Simulation summary

AlB2-type ThSi2 / SCAN / formation energy -0.57 eV per atom; vs observed: formation enthalpy = -174.1 kJ/mol (hexagonal, 298 K)
ferroelectric LiTaO3 / r2SCANh / formation energy -2.96 eV per atom; vs observed: formation enthalpy = -1416 kJ/mol (rhombohedral, powder, 298 K, oxide melt solution calorimetry with thermochemical cycle)
farringtonite Mg3(PO4)2 (space group P21/c) / PBE / formation energy -2.62 eV per atom; vs observed: formation enthalpy = -3780 kJ/mol (powder, 298 K, tabulated thermochemical value)
La1 Ni1 (space group Cmcm) / PBE+D3 / formation energy -0.30 eV per atom; vs observed: formation enthalpy = -49.6 kJ/mol, or -0.257 eV/atom (298 K, high temperature calorimetry)
B2 TiRu / PBEsol / formation energy -0.75 eV per atom; vs observed: formation enthalpy = -154 kJ/mol (by calorimetry)
Be4 H2 O9 Si2 (space group Cmc21) / SCAN / formation energy -2.71 eV per atom
Y2C electride (space group R-3m) / LAK / formation energy -0.30 eV per atom
Ba1 F4 Zn1 (space group Cmc21) / HSE06 / formation energy -3.28 eV per atom